Computed values

PtSn4-type IrSn$_{4}$ by DFT-HSE06 -> calculated band gap 0.00 eV [expt.: IrSn4 (I41/acd): band gap = 0 eV (a metal, no gap)]
rhombohedral Ba$_{2}$BiTaO$_{6}$, point defect Li$_{\mathrm{Ta}}$, 1 in 4 by r²SCAN+rVV10 -> substitution energy 8.27 eV
Cr$_{2}$TeO$_{6}$, (001) film, about 9 Å thick, with S for the outermost O by DFT-PBEsol (remark: doubtful: the gap is so narrow that the bands may be crossed or inverted) -> calculated band gap 0.06 eV
gallium monophosphide (GaP) in #136, (0 0 1) slab, 3.8 Å film by HSE12 -> calculated smallest direct gap 3.339 eV [expt.: bulk GaP (F-43m): smallest direct gap = 2.89 eV]